Calculated properties

| compound | symmetry | case | functional | remark | result | experiment |
|---|---|---|---|---|---|---|
| hexagonal SbSe4V | P-6m2 | - | DFT-LDA | doubtful: it includes the strain energy of another functional's geometry | energy of formation -0.26 eV per atom | - |
| rhombohedral Al5As2P3 | R3m | +3% biaxial strain in the (0001) plane | PET-MAD-S 1.6 (machine-learned potential) | - | energy relative to the unstrained cell 19.58 meV/atom; mean in-plane stress, positive in tension 4.649 GPa | - |
| cubic Co3Fe4Ni | Im-3m | - | PET-OMat-S (machine-learned potential) | - | energy of formation -0.02 eV per atom | - |
| GeSi2O6 | C222 | +1.6% uniaxial strain along [001] | rigid-ion Morse (force field) | - | volume 14.9 Å³ per atom | - |
| cubic Mg2Si | Fm-3m | - | PET-OMat-S (machine-learned potential) | without LO-TO splitting | top optical phonon 277 cm⁻¹ | highest zone-centre phonon 267 cm⁻¹ (at 300 K) |
| trigonal AlGaInN3 | P3m1 | - | PET-OMat-S (machine-learned potential) | without LO-TO splitting | top optical phonon 623 cm⁻¹ | - |
| rhombohedral InS | R3m | - | r2SCAN+rVV10 | - | calculated band gap 1.21 eV | InS (Pnnm): band gap 1.9 eV (single crystal, 300 K, optical measurements) |
| trigonal CCrHfN | P3m1 | - | revPBE | - | calculated band gap 0.00 eV | - |
| monoclinic AsNbPTa | Cm | +2.4% uniaxial strain along [010] | SevenNet-l3i5 (machine-learned potential) | - | volume 17.1 Å³ per atom | - |
| rhombohedral Cu2Mn3O8Sb | R-3m | - | PBE+U | - | lattice constant a 6.116 Å; lattice constant c 15.40 Å | - |
| rutile O2Ta | - | +0.75% shear strain between [001] and [100] | PET-OMat-S (machine-learned potential) | - | energy relative to the unstrained cell 0.221 meV/atom; shear stress 0.711 GPa | - |
| hexagonal Al6BaHfNi4 | P6/mmm | - | GGA-PBEsol | - | lattice constant a 5.271 Å; lattice constant c 7.932 Å; density 6.199 g/cm³; mean distance to the nearest neighbour 2.565 Å; shortest distance from Al to its first shell of neighbours 2.449 Å; longest distance from Al to its first shell of neighbours 2.636 Å | - |
| hexagonal NZr | P63/mmc | started as P-3m1 | GGA-PBE | - | energy of formation -1.76 eV per atom | NZr (Fm-3m): formation enthalpy -355.28 kJ/mol (298 K) |
| 3R-AlCuO2 | - | -1.6% biaxial strain in the (0001) plane | r²SCAN | - | calculated smallest direct gap 2.850 eV | - |
| rhombohedral BiGa2O6Sc | R3 | - | GGA-PBE | - | energy of formation -2.03 eV per atom | - |
| hexagonal AuGeSc | P63mc | +3% biaxial strain in the (11-20) plane, other dimensions held | PET-OMAD-S (machine-learned potential) | - | energy relative to the unstrained cell 21.60 meV/atom; mean in-plane stress, positive in tension 5.895 GPa | - |
| GaAl3N4 | R-3m | - | MACE-MPA-0 (machine-learned potential) | - | volume 8.7 Å³ per atom | - |
| trigonal C3HfNbTa | P3m1 | -3% uniaxial strain along [0001], other dimensions held | GGA-PBE | - | density of states within about 0.2 eV of the Fermi level 0.262 states/eV per atom; energy relative to the unstrained cell 19.07 meV/atom; uniaxial stress, positive in tension -16.95 GPa | - |
| MoSSe | - | sheet, -1% biaxial strain in its plane | PBE+SOC | doubtful | ionization potential 5.12 eV | - |
| Ga3AsSb2 | Cc | Cc order | PET-MAD-S 1.6 (machine-learned potential) | - | energy of formation -0.29 eV per atom | - |
| GaNaSSe | - | nanosheet | GGA-PBEsol | doubtful | work function 5.08 eV | - |
| tetragonal MoO6W | P4/mmm | - | r²SCAN | - | calculated band gap 0.18 eV | - |
| Pt3NiAl4 | R3 | +2% uniaxial strain along [1-100] | GGA-PBEsol | - | lattice constant c 8.264 Å; density 11.15 g/cm³; mean distance to the nearest neighbour 2.512 Å; shortest distance from Pt to its first shell of neighbours 2.502 Å; longest distance from Pt to its first shell of neighbours 3.088 Å; mean transverse strain -0.622 % | - |
| trigonal Al3As2N | P3m1 | on the lattice of Al3NP2 | r²SCAN | - | mean distance to the nearest neighbour 2.124 Å; mean distance from the As site to its 4 nearest neighbours 2.316 Å | - |
| VPtNi | Imm2 | -2.4% biaxial strain in the (010) plane | GGA-PBE | - | lattice constant a 2.623 Å; lattice constant b 3.774 Å; lattice constant c 7.828 Å; density 13.06 g/cm³; mean distance to the nearest neighbour 2.594 Å; shortest distance from Ni to its first shell of neighbours 2.597 Å | - |
| CuZn3Sn2 | Pmm2 | +1.5% biaxial strain in the (100) plane | DFT-LDA | - | density of states within about 0.2 eV of the Fermi level 0.293 states/eV per atom; mean in-plane stress, positive in tension 2.506 GPa | - |
| hexagonal MoS4W | P-6m2 | +1% uniaxial strain along [11-20] | rev-vdW-DF2 | - | mean transverse strain -0.206 % | - |
| K2SbNbO6 | Fm-3m | - | GGA-PBEsol | - | calculated band gap 2.44 eV | - |
| wurtzite CdTe | P63mc | started as wurtzite | r²SCAN | - | volume 35.3 Å³ per atom | CdTe (F-43m): volume 34.01 Å³/atom (diffraction) |
| SnGe | P63mc | - | GFN1-xTB (tight binding) | without LO-TO splitting | top optical phonon 236 cm⁻¹ | - |
| cubic CoRh | Fd-3m | - | SevenNet-l3i5 (machine-learned potential) | - | bulk modulus 166 GPa | - |
| rhombohedral HgSeTeZn | R3m | - | r²SCAN | - | volume 28.8 Å³ per atom | - |